First-principles data

InAlO₃ [R32]
functional: PBEsol+D3(BJ)
computed largest energy gap near the Fermi level: 2.501 eV
computed E_LUMO − E_HOMO: 2.501 eV

sodium silicide [C2/c], Ge-on-Si substitution (site 1 of 2), substituted fraction x = 1/16
functional: HSE06@PBE
remark: doubtful
computed largest energy gap near the Fermi level: 1.658 eV

ordered ZnS₀.₂₅Se₀.₅Te₀.₂₅ [P3m1]
functional: HSE06@PBE
computed largest energy gap near the Fermi level: 1.105 eV
computed E_LUMO − E_HOMO: 1.105 eV

ordered Ge₁.₅Si₁.₅N₄ [R3], In-on-Ge substitution, substituted fraction x = 1/6
functional: HSE06+D3(BJ)
remark: doubtful
computed largest energy gap near the Fermi level: 3.167 eV
total magnetic moment per cell: 0.997 Bohr magnetons
maximum atom-resolved spin moment: 0.438 Bohr magnetons

Na₃BiO₄ [P2/c]
functional: DFT (PBEsol)
computed largest energy gap near the Fermi level: 2.206 eV
computed E_LUMO − E_HOMO: 1.146 eV
expt.: band gap = 2.61 eV (monoclinic, powder)

SrHfC₃N₆ [R3], Sc-on-Sr substitution, substituted fraction x = 1/4
functional: DFT (PBEsol)
computed largest energy gap near the Fermi level: 3.089 eV
computed E_LUMO − E_HOMO: 0.000 eV

TaNbP2O10 [P4mm], neutral Ta-on-P antisite, 28-atom cell
functional: HSE06@PBE
computed largest energy gap near the Fermi level: 5.208 eV
computed E_LUMO − E_HOMO: 5.208 eV

KRbH2 [P4/mmm], Cs substituting for K, 1 in 8
functional: LAK
computed largest energy gap near the Fermi level: 3.036 eV
computed E_LUMO − E_HOMO: 3.036 eV

gallium selenide [P-6m2], Si-on-Ga substitution (site 2 of 2), substituted fraction x = 1/16
functional: PBE+D3(BJ)
computed largest energy gap near the Fermi level: 0.499 eV
computed E_LUMO − E_HOMO: 0.000 eV
expt.: undoped GaSe (P-6m2): band gap = 2.0 eV (300 K)

C4Si [R-3m]
functional: DFT (PBE)
computed largest energy gap near the Fermi level: 1.030 eV
computed E_LUMO − E_HOMO: 1.030 eV

MgGaAlSe₄ [I-4], neutral Se-on-Mg antisite, supercell size: 35 atoms
functional: AM05
computed largest energy gap near the Fermi level: 1.275 eV
computed E_LUMO − E_HOMO: 1.275 eV

ScSi2NbO8 [I-4m2], Ta substituting for Nb, 1 in 4
functional: hybrid DFT (HSE06)
computed largest energy gap near the Fermi level: 4.497 eV
computed E_LUMO − E_HOMO: 4.497 eV

ordered Si₀.₆₂₅Ge₀.₃₇₅ [P-43m]
functional: DFT (PBE)
computed largest energy gap near the Fermi level: 0.483 eV
computed E_LUMO − E_HOMO: 0.483 eV

Li2NbBiO6 [R-3], Sn substituting for Bi, 1 in 4
functional: revPBE
computed largest energy gap near the Fermi level: 1.250 eV
computed E_LUMO − E_HOMO: 0.000 eV

Hf₂Zr₂SnS₁₀ [P-3m1], neutral Sn-on-Zr antisite, supercell size: 45 atoms
functional: HSE06@PBE
remark: doubtful
computed largest energy gap near the Fermi level: 1.219 eV

manganese chromite [F-43m], Ge-on-Cr substitution, substituted fraction x = 1/8
functional: DFT (r2SCAN)
remark: doubtful: the moment doesn't fit the electron count, so bands are partly filled on this k-mesh
computed largest energy gap near the Fermi level: 1.611 eV
computed E_LUMO − E_HOMO: 0.000 eV
expt.: undoped MnCr2O4 (Fd-3m): band gap = 2.5 eV (single crystal, 10 K, optical conductivity onset from reflectivity)

ordered Ba₀.₅Ca₀.₅TiO₃ [Amm2], Sr-on-Ba substitution, substituted fraction x = 1/4
functional: r2SCAN+rVV10
computed largest energy gap near the Fermi level: 2.526 eV
computed E_LUMO − E_HOMO: 2.526 eV

Pb₃Se₂Te [C2/m]
functional: DFT (r2SCAN)
computed largest energy gap near the Fermi level: 0.706 eV
computed E_LUMO − E_HOMO: 0.706 eV

Ge5SiN8 [I-4], neutral O interstitial, 28-atom cell
functional: DFT (r2SCAN)
computed largest energy gap near the Fermi level: 2.406 eV
computed E_LUMO − E_HOMO: 2.406 eV

ordered Si₀.₅Ge₀.₂₅Sn₀.₂₅ [R3m], neutral Sn-on-Ge antisite, supercell size: 52 atoms
functional: PBE0
computed largest energy gap near the Fermi level: 1.126 eV
computed E_LUMO − E_HOMO: 1.126 eV

ZrTiO4 [C2/m], F substituting for O (site 1 of 4), 1 in 24
functional: DFT (PBEsol)
computed largest energy gap near the Fermi level: 2.844 eV
computed E_LUMO − E_HOMO: 0.000 eV
expt.: undoped ZrTiO4 (alloy, Pbcn): band gap = 3.65 eV (diffuse reflectance at room temperature)

ordered Ga₀.₂Al₀.₈P [Cm], Si-on-P substitution (site 3 of 5), substituted fraction x = 1/15
functional: DFT (r2SCAN)
computed largest energy gap near the Fermi level: 1.387 eV
computed E_LUMO − E_HOMO: 0.000 eV

Ba₃ZrSnO₇ [I4mm]
functional: DFT (r2SCAN)
computed largest energy gap near the Fermi level: 3.167 eV
computed E_LUMO − E_HOMO: 3.167 eV

γ-yttrium disilicate [P2₁/c], Zr-on-Y substitution, 25% Zr doping
functional: HSE06@PBE
computed largest energy gap near the Fermi level: 5.335 eV
computed E_LUMO − E_HOMO: 1.258 eV
total magnetic moment per cell: 1 Bohr magnetons
maximum atom-resolved spin moment: 0.582 Bohr magnetons